formula	symmetry	system	measured	method	remark	result
orthorhombic SrEu	Cmmm	[010]–[001] shear strain: +1.5%	-	DFT (PBEsol)	-	density of states within about 0.4 eV of the Fermi level 2.193 states/eV per atom; largest spin moment on one atom 7.114 μB; energy relative to the unstrained cell 0.057 meV/atom; shear stress 0.030 GPa
TlSbS3	Pnma	-	-	r2SCAN meta-GGA	-	density 5.630 g/cm³; mean distance to the nearest neighbour 2.607 Å; lattice constant a 8.849 Å; lattice constant b 3.732 Å; lattice constant c 15.09 Å; mean distance from the Sb site to its 6 nearest neighbours 2.551 Å
orthorhombic HfZr2NbO8	Amm2	-	-	SevenNet-l3i5 (machine-learned potential)	-	shear modulus (Hill average) 37.32 GPa; Young's modulus (Hill average) 104.0 GPa; Poisson's ratio (Hill average) 0.393; longitudinal speed of sound in a polycrystal 5.498 km/s; transverse speed of sound in a polycrystal 2.309 km/s; elastic Debye temperature 344.4 K
tetragonal SbTiO3	P4mm	-	-	DFT (PBE)	-	magnetic moment 0.2 μB per atom
Ga4NP3	P-4m2	+2.25% shear strain between [100] and [001]	-	GFN1-xTB (tight binding)	without LO-TO splitting	highest zone-center phonon 386 cm⁻¹
monoclinic ordered SnGe1.5Si0.5N4	C2	-	-	DFT (PBE)	-	calculated band gap 1.1 eV
rhombohedral ordered In0.5Ga1.5O3	R3	ε_biax = +3% in the (0001) plane	In0.5Ga1.5O3 (alloy, monoclinic beta-Ga2O3 type (dominant), C2/m): band gap = 4.55 eV (film)	HSE06@PBE	-	calculated band gap 3.5 eV
Nb	Im-3m	+1% biaxial strain in the (001) plane	unstrained Nb (Im-3m): band gap = 0 eV (a metal, no gap)	WC	-	calculated band gap 0.0 eV
tetragonal RuAl2	I4/mmm	ε_biax = -0.5% in the (001) plane	-	DFT (PBEsol)	without LO-TO splitting	highest zone-center phonon 451 cm⁻¹
Ru9Pt	P-6m2	at 4.5 GPa	-	LDA (VWN)	-	calculated band gap 0.0 eV
3C-SiC	-	ε_biax = +1% in the (001) plane	unstrained SiC (3C (zinc blende), F-43m): highest zone-centre phonon = 797.5 cm⁻¹ (292 K, FTIR reflectance)	DFT (PBE)	without LO-TO splitting	highest zone-center phonon 766 cm⁻¹
Cd2Zn3SeTe4	Imm2	-	-	PET-MAD-S 1.6 (machine-learned potential)	-	volume 30 Å³ per atom
trigonal TiMo3CN3	P3m1	[1-100]–[0001] shear strain: +3.38%	-	DFT (PBEsol)	-	density of states within about 0.2 eV of the Fermi level 0.311 states/eV per atom; energy relative to the unstrained cell 8.729 meV/atom; shear stress 8.350 GPa
orthorhombic KGdF4	-	-	-	PBE+U	-	lattice constant a 6.218 Å; lattice constant b 3.697 Å; lattice constant c 15.69 Å
SnSeTe	-	2D sheet, biaxial strain ε_∥ = +2.4%	-	DFT (PBEsol)	-	mean distance to the nearest neighbour 2.820 Å; height between the outermost atoms 3.317 Å; shortest distance from Sn to its first shell of neighbours 2.769 Å; longest distance from Sn to its first shell of neighbours 2.921 Å
tetragonal RuCoPdSi6	I4mm	ε_biax = +3.6% in the (110) plane	-	PET-OMat-S (machine-learned potential)	-	volume 15 Å³ per atom
Mg2CdZnO4	P3m1	P3m1 order with 30% unlike pairs	-	DFT (PBEsol)	-	density 4.673 g/cm³; mean distance to the nearest neighbour 1.993 Å; lattice constant a 3.323 Å; lattice constant c 21.58 Å
Ni3TeO6	R3	-	-	r2SCAN meta-GGA	doubtful	hole mass (harmonic mean over directions) 3.960 m_e
monoclinic Ba2Sc4ZrNbO12	Pm	-	-	MACE-MPA-0 (machine-learned potential)	-	volume 13 Å³ per atom
hexagonal HfN	P63mc	-	-	DFT (PBEsol)	doubtful	mean Fermi velocity 4.142 10⁵ m/s
orthorhombic B3P2Sb	Imm2	-	-	MACE-MPA-0 (machine-learned potential)	-	shear modulus (Hill average) 62.65 GPa; Young's modulus (Hill average) 163.5 GPa; Poisson's ratio (Hill average) 0.305; Vickers hardness (empirical estimate) 9.460 GPa; longitudinal speed of sound in a polycrystal 7.168 km/s; transverse speed of sound in a polycrystal 3.798 km/s
CoAl	R-3m	+2% biaxial strain in the (0001) plane	-	DFT (PBEsol)	-	strain normal to the (0001) plane -1.101 %
rhombohedral BaTiO3	R3m	+4.5% biaxial strain in the (0001) plane	unstrained BaTiO3 (P4mm): density = 6 g/cm³ (300 K); unstrained BaTiO3 (R3m): a = 5.655, c = 6.953 Å (diffraction)	DFT (PBEsol)	-	lattice constant a 5.912 Å; lattice constant c 6.883 Å; density 5.575 g/cm³; mean distance to the nearest neighbour 2.048 Å; shortest distance from O to its first shell of neighbours 1.864 Å; longest distance from O to its first shell of neighbours 1.864 Å
orthorhombic ordered Sc0.75Al0.25N	Pmmm	-	-	GW (G0W0 from PBEsol)	-	calculated smallest direct gap 1.258 eV
tetragonal BaPbHf2O6	P4/mmm	-	-	DFT-LDA	-	elastic constant C33 382.0 GPa; elastic constant C44 81.78 GPa; Poisson's ratio (Hill average) 0.270; longitudinal speed of sound in a polycrystal 5.843 km/s; transverse speed of sound in a polycrystal 3.280 km/s; elastic Debye temperature 453.1 K
orthorhombic Ti2TaNi2PdGe3	Amm2	+1.5% biaxial strain in (001), no Poisson relaxation	-	vdW-DF	-	energy relative to the unstrained cell 7.854 meV/atom; mean in-plane stress, positive in tension 4.777 GPa
WMo3Se8	P-6m2	+1.5% shear strain between [0001] and [11-20]	-	DFT-LDA	-	energy relative to the unstrained cell 0.313 meV/atom; shear stress 0.336 GPa
monoclinic SnCl4	P2/c	-	-	PET-OMat-S+D3(BJ) (machine-learned potential)	-	volume 27 Å³ per atom
ZnCdSeTe	P3m1	-	-	DFT (PBEsol)	-	calculated band gap 0.7 eV
tetragonal WO3	P4/ncc	at a pressure of 2 GPa	WO3 (P4/ncc) at ambient pressure: volume = 13.74 Å³/atom (diffraction)	PET-OMat-S (machine-learned potential)	-	volume 14 Å³ per atom
orthorhombic SnSO4	Pnma	at a pressure of 3 GPa	-	HSE06@PBE	-	calculated band gap 4.8 eV
quartz (SiO2)	P3221	+2.4% biaxial strain in (0001), no Poisson relaxation	unstrained SiO2 (P3221): highest zone-centre phonon = 1157 cm⁻¹ (1.5 K, infrared reflectivity fit)	DFT (PBE)	without LO-TO splitting	highest zone-center phonon 1147 cm⁻¹